{"formula": "Zr3Ir4", "sg": "R-3", "case": "Zn substituting for Ir (14-fold site), 1 in 16", "xc": "DFT-r2SCAN", "lattice constant a [Å]": 12.27, "length of lattice vector c [Å]": 5.604, "average distance from the impurity site to the 14 nearest atoms [Å]": 2.971, "volume change per atom [%]": 0.057}
{"formula": "ScTi2InC", "sg": "P4/mmm", "case": "neutral C interstitial, 30-atom cell, from the pure elements", "xc": "r²SCAN-L", "remark": "doubtful: it includes the strain energy of another functional's geometry", "formation energy [eV]": -0.59}
{"formula": "wolframite-type MoNiO4", "sg": "P2/c, monoclinic", "case": "Al on the Ni site, 1/4 substitution", "xc": "PBEsol+DMFT", "remark": "not the ground state", "maximum dynamically screened moment of a d shell in the paramagnetic state [μ_B]": 1.793, "maximum instantaneous local moment of a d shell [μ_B]": 1.863}
{"formula": "ZnPd2LaMg", "sg": "I-4m2, tetragonal", "case": "(100) surface plane, slab thickness = 8.0 Å", "xc": "DFT-HSE06", "electron work function [eV]": 3.60}
{"formula": "SnRa2", "sg": "Fm-3m, cubic", "case": "(111) surface plane, slab thickness = 14.7 Å", "xc": "DFT-r2SCAN", "ionization energy [eV]": 2.07}
{"formula": "SnVO4", "sg": "I4_1md, tetragonal", "case": "(110) surface plane, slab thickness = 6.9 Å", "xc": "DFT-r2SCAN", "average DOS within approximately ±0.2 eV of the Fermi level [states/eV per atom]": 0.156, "spin polarization near the Fermi level [%]": 92.24, "highest spin magnetic moment among all atomic sites [μ_B]": 1.345}
{"formula": "SnHgLa4Mg2", "sg": "Pmmm, orthorhombic", "xc": "DFT (LDA)", "E_form [eV/atom]": -0.41}
{"formula": "Cd4SSe3", "sg": "C2/m, monoclinic", "case": "(010) surface plane, slab thickness = 3.9 Å", "xc": "DFT-r2SCAN", "specific surface energy [J/m^2]": 0.43}
{"formula": "Pb5S3SeTe", "sg": "Imm2, orthorhombic", "case": "neutral Se self-interstitial, 30-atom supercell, elemental reference states", "xc": "DFT-r2SCAN", "formation energy [eV]": 1.14}
{"formula": "Ni3Mn", "sg": "R-3m, rhombohedral", "case": "(0001) surface plane, slab thickness = 10.1 Å", "xc": "DFT-PBEsol", "specific surface energy [J/m^2]": 2.40}
{"formula": "Mg14GaSn", "sg": "P-6m2", "case": "neutral Mg vacancy (next to 2 Ga and 10 Mg), 32-atom cell", "xc": "DFT (LDA)", "average DOS within approximately ±0.4 eV of the Fermi level [states/eV per atom]": 0.418}
{"formula": "AlSiP", "sg": "P3m1, trigonal", "case": "Hg on the Al site (next to 3 P and 1 Si), 1/18 substitution", "xc": "DFT-HSE06", "substitution energy E_sub [eV]": 2.54}
{"formula": "InCu6O8", "sg": "Fm-3m, cubic", "case": "C on the O site, x_C = 12.5%", "xc": "DFT-HSE06", "average DOS within approximately ±0.4 eV of the Fermi level [states/eV per atom]": 0.290}
{"formula": "RuLaBa2O6", "sg": "R-3, rhombohedral", "case": "neutral La on the Ba site, supercell size: 30 atoms", "xc": "DFT-HSE06", "remark": "not the ground state", "calculated energy separation between the highest filled and lowest empty states [eV]": 0.188, "net spin magnetisation per cell [μ_B]": 8, "highest spin magnetic moment among all atomic sites [μ_B]": 1.852}
{"formula": "SnSrO3", "sg": "Imma, orthorhombic", "case": "Ag on the Sn site, x_Ag = 25%", "xc": "DFT-HSE06", "remark": "doubtful: the cell isn't fully relaxed", "calculated widest band gap in the vicinity of the Fermi level [eV]": 1.043, "calculated energy separation between the highest filled and lowest empty states [eV]": 0.000, "net spin magnetisation per cell [μ_B]": 0.750, "highest spin magnetic moment among all atomic sites [μ_B]": 0.320, "experiment": "undoped SnSrO3 (Pnma): band gap = 3.93 eV"}
{"formula": "Al5GaInP7", "sg": "R3m, rhombohedral", "xc": "r²SCAN+D3(BJ)-ATM", "calculated widest band gap in the vicinity of the Fermi level [eV]": 1.426, "calculated energy separation between the highest filled and lowest empty states [eV]": 1.426}
{"formula": "ZnNa2Ge2Se6", "sg": "Fmmm, orthorhombic", "xc": "DD-r²SCANH", "calculated widest band gap in the vicinity of the Fermi level [eV]": 2.910, "calculated energy separation between the highest filled and lowest empty states [eV]": 2.910, "experiment": "ZnNa2Ge2Se6 (tetragonal): band gap = 2.36 eV"}
{"formula": "Bi4Pt2Rh", "case": "(001) film, about 12 Å thick, orientation given in the ordered crystal's axes, with antimony in place of the outermost bismuth", "xc": "MGGAC", "average DOS within approximately ±0.2 eV of the Fermi level [states/eV per atom]": 0.531}
{"formula": "Sc2PtPd", "case": "(110) film, about 9 Å thick, with Li for the outermost Pd", "xc": "DFT (LDA)", "electron work function [eV]": 3.78}
{"formula": "Pb2O3", "sg": "Pnma, orthorhombic", "xc": "DFT-PBEsol", "mean atomic volume [Å^3/atom]": 14.9, "experiment": "Pb2O3 (P21/c): volume = 15.28 Å³/atom (diffraction)"}
{"formula": "HgSn3Pb2Te6", "sg": "P-1, triclinic", "case": "neutral Sn on the Te site (next to 2 Hg, 1 Pb and 3 Sn), supercell size: 36 atoms", "xc": "DFT-r2SCAN", "average DOS within approximately ±0.4 eV of the Fermi level [states/eV per atom]": 0.271}
{"formula": "Au2Ag", "sg": "I41/amd", "case": "neutral Au vacancy (next to 4 Ag and 8 Au), 24-atom cell", "xc": "DFT-r2SCAN", "average DOS within approximately ±0.4 eV of the Fermi level [states/eV per atom]": 0.293}
{"formula": "MgPd2Cu", "sg": "C2/m", "case": "Zn substituting for Cu, 1 in 8", "xc": "DFT-PBEsol", "lattice constant a [Å]": 5.875, "length of lattice vector b [Å]": 5.881, "length of lattice vector c [Å]": 7.148, "average distance from the impurity site to the 14 nearest atoms [Å]": 2.819, "volume change per atom [%]": 0.346}
{"formula": "RuSn2", "sg": "I4/mcm", "case": "Bi substituting for Ru, 25% Bi", "xc": "DFT-r2SCAN", "lattice constant a [Å]": 6.637, "length of lattice vector c [Å]": 5.993, "average distance from the impurity site to the 10 nearest atoms [Å]": 3.101, "volume change per atom [%]": 12.07}